First-principles data

CdZnAs2S6 [C2]
functional: PBE+D3(BJ)
formation energy: -0.31 eV/atom

SrPbTi2O6 [I-42m]
functional: MACE-MPA-0+D3(BJ) (machine-learned potential)
formation energy: -2.95 eV/atom

monoclinic SnSi5Ge6 [Cm, no. 8]
functional: PBE
formation energy: 0.07 eV/atom

orthorhombic CrSBr (chromium sulfur bromide) [Pmmn, no. 59]
functional: r2SCAN
remark: doubtful: it includes the strain energy of another functional's geometry
formation energy: -1.12 eV/atom

cubic MoO2 (molybdenum(IV) oxide) [Fd-3m, no. 227]
functional: BLYP
formation energy: -1.72 eV/atom
experiment: MoO2 (P21/c): formation enthalpy -588.9 kJ/mol (298 K)

monoclinic WMo2S6 [Cm, no. 8]
functional: PBE+D3(BJ)
formation energy: -1.00 eV/atom

orthorhombic ordered Ga0.2Al0.8As [Imm2, no. 44]
functional: PBE
formation energy: -0.46 eV/atom

tetragonal Hf2GeSiO8 [I-4, no. 82]
functional: MACE-MPA-0 (machine-learned potential)
formation energy: -3.03 eV/atom

In3Al2GaSe6, sheet
functional: PBEsol
formation energy: -0.55 eV/atom

orthorhombic MgSn2O3 [Cmc21, no. 36]
functional: SevenNet-l3i5+D3(BJ) (machine-learned potential)
remark: doubtful: it relaxed to a cell whose proportions differ from the given one's by over 8%
formation energy: -1.65 eV/atom

Si3C2Ge [C2221]
functional: PBE
formation energy: 0.19 eV/atom

monoclinic AlInGa2O6 [Cm, no. 8]
functional: r²SCAN+D3(BJ)
remark: doubtful: it includes the strain energy of another functional's geometry
formation energy: -2.28 eV/atom

beta-Si3N4 [P63/m]
functional: LDA
remark: doubtful: it includes the strain energy of another functional's geometry
formation energy: -1.62 eV/atom
experiment: formation enthalpy -828 kJ/mol (powder, 298.15 K, fluorine combustion calorimetry)

LiNbO3-type magnesium metasilicate
functional: LDA
remark: doubtful: it includes the strain energy of another functional's geometry
formation energy: -3.08 eV/atom
experiment: MgSiO3 (α1): formation enthalpy -1548.9 kJ/mol (298 K)

monoclinic TiNbGe2Si2 [C2, no. 5]
functional: revPBE
remark: doubtful: it includes the strain energy of another functional's geometry
formation energy: -0.38 eV/atom

beta-TaNO [P21/c, no. 14]
functional: SevenNet-l3i5 (machine-learned potential)
formation energy: -1.94 eV/atom

baddeleyite-type titania
functional: LDA
remark: doubtful: it includes the strain energy of another functional's geometry
formation energy: -3.38 eV/atom
experiment: TiO2 (phase not stated): formation enthalpy -944.7 kJ/mol (298 K)

orthorhombic Hf3Ti3NiAl2 [Amm2, no. 38]
functional: SCAN
remark: doubtful: it includes the strain energy of another functional's geometry
formation energy: -0.33 eV/atom

trigonal Ga5Al3N3Sb5 [P3m1, no. 156]
functional: LDA
formation energy: 0.01 eV/atom

Bi4Se5Te [C2/m]
functional: PBE+D3(BJ)
formation energy: -0.34 eV/atom

Zn6MoWN8 [Pm]
functional: rev-vdW-DF2
formation energy: -0.39 eV/atom

Sn2Ge4Te3Se3 [Cm]
functional: LDA
remark: doubtful: it includes the strain energy of another functional's geometry
formation energy: -0.21 eV/atom

monoclinic CoCdSb4 [P21/c, no. 14]
functional: SevenNet-l3i5 (machine-learned potential)
formation energy: -0.07 eV/atom

cubic Mg4AgAu3 [Im-3m, no. 229]
functional: SevenNet-l3i5 (machine-learned potential)
formation energy: -0.52 eV/atom